Simulation summary

Formula	Symmetry	System	Functional	Remark	Result	expt.
Mg₂FeAl₃O₈	Imm2	temperature: 300	Boltzmann equation in r2SCAN+U	without scattering by spins	average lattice thermal conductivity at 300 K from the Boltzmann transport equation with r2SCAN+U 28.30 W m⁻¹ K⁻¹; r2SCAN+U phonon thermal conductivity at 300 K in the direction of poorest heat conduction 27.2 W m⁻¹ K⁻¹; ratio of κph along the most conductive direction to that along the least conductive (300 K, Boltzmann equation, r²SCAN+U) 1.09	-
h-GdFeO₃	-	-	r2SCAN+U	-	shear modulus G 70 GPa; Young's modulus E 183 GPa	-
Sb4Se3S3	P21/m	-	r2SCAN+rVV10	-	computed band gap 1.2 eV	Sb4Se3S3 (alloy, Pnma): band gap 1.33 eV (nanostructure, optical absorption)
Li13Mg3Pd5Ge5Te3	R3m	-	r2SCAN+rVV10	-	calculated density 4.94 g/cm^3; decomposition energy ΔEd (compound minus competing phases) 41 meV atom⁻¹; E_coh per atom 3.34 eV per atom; DOS at the Fermi level 0.23 per eV per atom	-
K₂Na₂Ta₃WO₁₂	P4̄m2	-	a learned potential, harmonic, on a structure that the potential relaxed and DFT didn't	-	lowest Γ-point optical phonon frequency from a machine-learned potential (negative if imaginary) -38 cm^-1; MLIP highest zone-center phonon frequency without the non-analytical correction 961 cm^-1; lowest cell-doubling zone-boundary phonon frequency (MLIP, imaginary modes shown as negative) -41 cm^-1; largest imaginary phonon frequency from a machine-learning potential (given as negative, 0 if none) -41 cm^-1; highest phonon wavenumber calculated with a machine-learning force field 961 cm^-1	-
NiPt(CN)₆	Fm3̄m	-	DFT-r2SCAN	-	volume 20 Å³/atom	-
half-Heusler HfIrBi	F-43m	(100) surface	r2SCAN+rVV10	-	surface energy 1.9 J/m^2	-
(210) Ta₅As₄ surface	I4/m	-	DFT-r2SCAN	-	surface energy 1.4 J/m^2	-